First-principles data

bond-order (force field) run on Cd3Se2Te [P63mc] finished: energy relative to the P3m1 ordering with 33% unlike pairs = 0.003 meV atom⁻¹
PBE run on ordered GaTe₀.₅S₀.₅ [P4/mmm, tetragonal] finished: average DOS within approximately ±0.2 eV of the Fermi level = 0.336 states/eV per atom, average Fermi velocity = 9.090 10⁵ m/s
RPBE run on α-GeTe [R3m] finished: Voigt–Reuss–Hill shear modulus = 17.78 GPa, E_Hill = 42.75 GPa, second-order elastic constant C11 = 74.54 GPa, second-order elastic constant C12 = 16.25 GPa, second-order elastic constant C13 = 12.66 GPa [lab value: shear modulus 20 GPa (resonant ultrasound spectroscopy at room temperature), Young's modulus 50.9 GPa (resonant ultrasound spectroscopy at room temperature)]
LDA run on rock-salt VN, with the lattice vectors of VC finished: calculated band-gap energy = 0.00 eV [lab value: unstrained VN (NaCl type, Fm-3m): band gap 0 eV (a metal, no gap)]